DFT results

BLYP run on TaVO4 (No. 36) finished: highest spin moment of any atom = 1.895 μ_B
DFT (LDA) run on MnMg (No. 221) finished: total magnetic moment per atom = 0.00 μ_B/atom
DFT-PBE run on CuAgNa2O4 (No. 38), (100) plane strained biaxially by +1% finished: strain energy = 0.546 meV per atom, mean in-plane stress (negative in compression) = 0.836 GPa
DFT-r2SCAN run on SnHf2Pb3O9 (No. 6) finished: average distance from the Hf site to the atoms in its nearest-neighbour shell = 2.068 angstrom
DFT-PBE run on ordered InGa0.5Al0.5O3 (No. 187), -0.8% uniaxial deformation along [0001] finished: unit cell dimension a = 3.337 angstrom, c-axis lattice parameter = 12.03 angstrom, mass density = 6.046 g/cm³, nearest-neighbor distance averaged over all atoms = 1.980 angstrom, shortest bond length from O to its first coordination sphere = 1.878 angstrom, largest O–ligand distance in the first coordination shell = 2.205 angstrom
DFT-r2SCAN run on alpha-CsSnI3 (Pm-3m), -1.2% uniaxial strain along [111] finished: volume per atom = 48.5 Å^3/atom [experiment: unstrained CsSnI3 (Pnma): volume 43.59 Å³/atom (300 K, diffraction)]
PBE+D3 run on ordered SnSe1.25S0.75 (No. 8), +1% uniaxial deformation along [100] (remark: doubtful) finished: hole effective mass mh* harmonically averaged over directions = 0.724 m₀
EAM (force field) run on Cu2AgNi (No. 119), +2.4% uniaxial deformation along [110] finished: strain energy = 1.002 meV per atom, uniaxial tensile stress (negative in compression) = 0.832 GPa
MACE-MPA-0 (machine-learned potential) run on Al6N5P (No. 8) finished: volume per atom = 12.1 Å^3/atom
PET-OMAD-S (machine-learned potential) run on WVO5 (No. 107) finished: frequency of the lowest Γ-point optical mode (negative values denote imaginary frequencies) = -186.3 1/cm
revPBE run on MoNbN2 (No. 8) finished: calculated electronic band gap = 0.00 eV
DFT-PBEsol run on paratellurite (TeO2), -2.4% uniaxial deformation along [110] finished: strain energy = 3.734 meV per atom, uniaxial tensile stress (negative in compression) = -3.203 GPa